Simulation summary

| Compound | Symmetry | Case | Theory | Remark | Result | experiment |
|---|---|---|---|---|---|---|
| LuYO3 | P3m1, No. 156 | - | PBEsol | - | mean atomic volume 12.9 A^3/atom | - |
| wurtzite BP | - | -1.2% (11-20) biaxial strain | WC | - | E(ε) − E(0) 5.328 meV per atom; avg. in-plane stress (+ = tension) -5.732 GPa | - |
| LiBGeSe4 | I-4, No. 82 | - | PBEsol | doubtful | c-axis lattice thermal conductivity at 300 K 5.246 W m⁻¹ K⁻¹ | - |
| α-Ca | - | under 3 GPa | LDA | - | calculated E_gap 0.00 eV | Ca (Fm-3m) at ambient pressure: band gap 0 eV (a metal, no gap) |
| NaBiTe2 | R-3m, No. 166 | - | LAK | doubtful: it includes the strain energy of another functional's geometry | E_form -0.51 eV atom⁻¹ | - |
| hexagonal close-packed Lu | - | under 8 GPa | PBE | without LO-TO splitting | maximum zone-center phonon frequency (no LO-TO splitting) 146 cm-1 | - |
| zinc blende AlP | F-43m, No. 216 | +1.6% biaxial (110) strain at constant perpendicular cell length | PBEsol | - | lowest zone-center optical phonon frequency (negative if imaginary) 414.6 cm-1 | - |
| TiAgIrAl | F-43m | - | PET-OMAD-S (machine-learned potential) | - | mean atomic volume 14.9 A^3/atom | - |
| Na | Fm-3m | - | EAM (force field) | - | mean atomic volume 43.2 A^3/atom | Na (Im-3m): volume 37.71 Å³/atom (5 K, diffraction) |
| PbGe3O8 | Immm, No. 71 | - | PBEsol | - | crystal density 7.233 g/cm³; avg. NN distance rNN 1.916 Å; a-axis lattice constant 6.043 Å; lattice constant b 6.400 Å; c 6.566 Å; mean Pb–neighbor distance (6 nearest neighbors) 2.108 Å | - |
| K | Im-3m, No. 229 | - | PBEsol | doubtful | mean atomic volume 70.7 A^3/atom | volume 75.62 Å³/atom (diffraction) |
| TiWIrAl | F-43m, No. 216 | - | r2SCAN | - | mean atomic volume 14.7 A^3/atom | - |
| antifluorite Be2C | - | -0.8% (001) biaxial strain | GW (G0W0@PBE) | - | calculated E_gap 1.92 eV | - |
| Zr2CN | R-3m | - | r2SCAN | - | electrical resistivity at 300 K 12.8 μΩ-cm | - |
| BaPb2As2 | P-3m1 | - | PBE | - | lowest zone-center optical phonon frequency (negative if imaginary) 50.94 cm-1 | - |
| Heusler LiPd2Ge | - | - | r2SCAN | - | E_form -0.59 eV atom⁻¹ | - |
| NaCl-type LiI | - | - | LDA | - | calculated E_gap 4.28 eV | band gap 6.1 eV (rock salt, mostly low-temperature values) |
| NbTiMo | I4mm, No. 107 | - | SevenNet-l3i5 (machine-learned potential) | doubtful: the cell is unstable against strain in DFT | modulus of rigidity (Hill average) 24.65 GPa; polycrystalline Young's modulus (Hill) 70.49 GPa; single-crystal elastic constant C11 220.5 GPa; single-crystal elastic constant C12 142.5 GPa; single-crystal elastic constant C13 145.4 GPa; single-crystal elastic constant C33 200.7 GPa | - |
| tetragonal GeS2 | I-42d, No. 122 | - | LDA | - | mean atomic volume 22.0 A^3/atom | volume 22.88 Å³/atom (diffraction) |
| zinc blende CdS | F-43m, No. 216 | +0.75% (110) biaxial strain | PBE | - | calculated E_gap 1.12 eV | unstrained CdS (zincblende, F-43m): band gap 2.4 eV (300 K, direct) |
| TiTaCN | P4/mmm, No. 123 | - | PBEsol | - | crystal density 10.40 g/cm³; avg. NN distance rNN 2.166 Å; a-axis lattice constant 3.063 Å; c 4.334 Å; average distance from the Ta site to its 6 nearest neighbors 2.167 Å | - |
| Sc2GaAlN4 | R3m, No. 160 | - | PW91 | - | electron effective mass m* 0.38 m0 | - |
| 3C-SiC | F-43m, No. 216 | -3% [001] uniaxial strain | GFN1-xTB (tight binding) | doubtful: the result may have an error that comes from the set-up or the analysis | electron effective mass m* 0.44 m0 | unstrained SiC (zincblende, F-43m): electron mass 0.31 m_e |
| A-type La2O3 | - | under 2.5 GPa | PBEsol+D3(BJ) | - | calculated min. direct gap 3.858 eV | La2O3 (C-form, Ia-3): optical gap 5.6 eV (film, onset of strong absorption, UV absorption edge) |